Calculated properties

1. alpha-Ti in P63/mmc: DFT-PBEsol DOS within ~0.2 eV of EF 1.129 states/eV per atom, avg. Fermi velocity vF 2.692 10⁵ m/s, isotropically averaged Drude plasma energy 3.944 eV, intraband plasma energy for polarisation parallel to the basal plane 3.903 eV, Drude plasma frequency for light polarized along c 4.024 eV, direction-averaged ρλ 11.35 10⁻¹⁶ Ω m²; vs experiment: plasma energy 2.52 eV (Drude fit by eye to infrared optical constants)
2. rhombohedral BaPdInGa in R3m, rhombohedral: DFT-PBEsol ΔHf -0.55 eV/atom
3. MgGa2 in R-3m: DFT-HSE06 DOS within ~0.2 eV of EF 0.421 states/eV per atom, avg. Fermi velocity vF 10.23 10⁵ m/s, stiffness matrix element C11 31.90 GPa, stiffness matrix element C12 57.07 GPa, stiffness matrix element C13 28.99 GPa, stiffness matrix element C33 88.26 GPa
4. tetragonal HfZr3Zn2 in P4mm, tetragonal: r2SCAN+SOC DOS within ~0.2 eV of EF 0.845 states/eV per atom
5. tetragonal Cs4TlBr5 in I4, tetragonal, (001) biaxial strain, ε = -0.5%: DFT-PBEsol strain energy 0.245 meV atom⁻¹, mean in-plane stress (negative in compression) -0.179 GPa
6. tetragonal CsRbTe in P4/nmm, tetragonal, (001) biaxial strain, ε = -1.5%: DFT-HSE06 computed smallest valence-to-conduction band gap at the same k-point 2.642 eV
7. MgSiO3 post-perovskite in Cmcm, -1% uniaxial strain along [010]: DFT-PBEsol computed smallest valence-to-conduction band gap at the same k-point 5.038 eV; vs experiment: unstrained MgSiO3 (enstatite, Pbca): band gap 8.8 eV (300 K, normal-incidence specular reflectance)
8. monoclinic Hf2PtSe3Te3 in Cm, monoclinic, uniaxially strained by -1% along [010]: r2SCAN+D3(BJ) strain energy 0.862 meV atom⁻¹, σ (uniaxial, tension positive) -1.032 GPa